r²SCAN run on tetragonal PdAu2In in P4/mmm finished: cell length a = 4.107 Å, length of lattice vector c = 4.138 Å, ρ_calc = 14.64 g/cc, avg. NN distance rNN = 2.904 Å, min. NN distance for Au = 2.904 Å
r²SCAN run on antiperovskite Co4N finished: cell length a = 3.704 Å, ρ_calc = 8.159 g/cc, avg. NN distance rNN = 2.006 Å, minimum first-shell distance around Co = 1.852 Å, longest Co bond length in the first coordination shell = 2.619 Å [experiment: a = 3.738 Å]
r²SCAN run on rhombohedral In2Al5As4P3 in R3m, +1% equibiaxial strain in (0001) finished: cell length a = 4.076 Å, length of lattice vector c = 69.06 Å, ρ_calc = 3.796 g/cc, avg. NN distance rNN = 2.453 Å, minimum first-shell distance around In = 2.525 Å, longest In bond length in the first coordination shell = 2.570 Å
GGA-PBEsol run on orthorhombic GdCoSi3 in Fmm2 finished: cell length a = 5.696 Å, lattice parameter b = 5.702 Å, length of lattice vector c = 9.458 Å, ρ_calc = 6.497 g/cc, avg. NN distance rNN = 2.355 Å, avg. NN distance (Si) = 2.217 Å
HSE run on trigonal InGaBP3 in P3m1, +0.5% equibiaxial strain in (0001) finished: cell length a = 3.761 Å, length of lattice vector c = 9.367 Å, ρ_calc = 4.172 g/cc, avg. NN distance rNN = 2.206 Å, minimum first-shell distance around In = 2.440 Å, longest In bond length in the first coordination shell = 2.512 Å
r²SCAN run on BeCu2GeSe4 in I-42m finished: cell length a = 5.382 Å, length of lattice vector c = 11.21 Å, ρ_calc = 5.364 g/cc, avg. NN distance rNN = 2.319 Å, average nearest-neighbor distance around Cu (CN = 4) = 2.382 Å
r²SCAN run on rhombohedral MgZn4SSe4 in R3m finished: cell length a = 4.000 Å, length of lattice vector c = 49.23 Å, ρ_calc = 4.628 g/cc, avg. NN distance rNN = 2.428 Å
HSE06+D3 run on 2H-WSe2 in P6_3/mmc finished: cell length a = 3.266 Å, length of lattice vector c = 13.13 Å, ρ_calc = 9.357 g/cc, avg. NN distance rNN = 2.514 Å, minimum first-shell distance around W = 2.514 Å, longest W bond length in the first coordination shell = 2.514 Å [experiment: a = 3.3 Å, density 9.2 g/cm³]
r²SCAN run on monoclinic Ba2ReH7 in Cm, -0.8% equibiaxial strain in (001) finished: cell length a = 8.032 Å, lattice parameter b = 8.627 Å, length of lattice vector c = 5.750 Å, ρ_calc = 5.437 g/cc, avg. NN distance rNN = 1.892 Å, minimum first-shell distance around Re = 1.680 Å
r²SCAN run on trigonal MgPd3Ag2 in P-3m1 finished: cell length a = 4.476 Å, length of lattice vector c = 5.499 Å, ρ_calc = 9.735 g/cc, avg. NN distance rNN = 2.727 Å
r²SCAN run on KHF2 in R-3m finished: cell length a = 4.056 Å, length of lattice vector c = 14.33 Å, ρ_calc = 1.906 g/cc, avg. NN distance rNN = 1.516 Å, average nearest-neighbor distance around K (CN = 6) = 2.656 Å [experiment: KHF2 (tetragonal, I4/mcm): density 2.37 g/cm³ (298 K)]
r²SCAN run on CaIr2SiGe in I4mm finished: cell length a = 4.120 Å, length of lattice vector c = 10.17 Å, ρ_calc = 10.10 g/cc, avg. NN distance rNN = 2.546 Å
r²SCAN run on tetragonal SrMgSb in I4/mmm finished: cell length a = 4.609 Å, length of lattice vector c = 16.79 Å, ρ_calc = 4.351 g/cc, avg. NN distance rNN = 3.193 Å, minimum first-shell distance around Sb = 3.122 Å, longest Sb bond length in the first coordination shell = 3.474 Å
r²SCAN run on orthorhombic Ba2Zn4AlGaSn2 in Amm2 (remark: doubtful: the k-mesh, or the interpolation on it, may be too coarse) finished: cell length a = 6.529 Å, lattice parameter b = 6.565 Å
r²SCAN run on tetragonal Ag3Al5 in P4mm finished: cell length a = 2.872 Å, length of lattice vector c = 15.79 Å, ρ_calc = 5.844 g/cc, avg. NN distance rNN = 2.803 Å
r²SCAN run on tetragonal B7N5P2 in I-4m2, under an applied pressure of 10 GPa finished: cell length a = 2.719 Å, length of lattice vector c = 27.10 Å, ρ_calc = 3.443 g/cc, avg. NN distance rNN = 1.641 Å, minimum first-shell distance around N = 1.606 Å, longest N bond length in the first coordination shell = 1.610 Å